1. Zn4Cd3MgO8 (P3m1, #156), biaxial ε∥ = +2.25%, (0001) plane: DFT-PBE average volume per atom 14.3 Å^3/atom
2. Al2LuLaO6 (I-42m, #121): HSE06@PBE calculated electronic band gap 5.64 eV
3. V3PbO8 (Cmmm, #65): MACE-MPA-0 (machine-learned potential) bulk modulus B0 190 GPa
4. vacancy-ordered double perovskite PbCs2Cl6 (Fm-3m, #225), at 1.5 GPa: DFT-PBE lowest zone-center optical phonon frequency (negative if imaginary) 49.74 1/cm, Δn (ne − no) 0.000
5. CoRuCu (P3m1): DFT-PBE density of states N(E) averaged over approximately EF ± 0.2 eV 1.269 states/eV per atom, spin polarisation near the Fermi level -22.66 %, maximum local spin moment 1.344 μ_B
6. fluorite-type NiSi2: DFT-PBE average volume per atom 13.4 Å^3/atom [experiment: volume 13.17 Å³/atom (diffraction)]
7. Li2GeO3 (Cmc21, #36), biaxial ε∥ = +1%, (010) plane: PET-OMat-S+D3(BJ) (machine-learned potential) average volume per atom 10.7 Å^3/atom [experiment: unstrained Li2GeO3 (Cmc21): volume 10.66 Å³/atom (diffraction)]
8. ZnNiZr6 (Pm-3, #200): SevenNet-0 (machine-learned potential) average volume per atom 20.3 Å^3/atom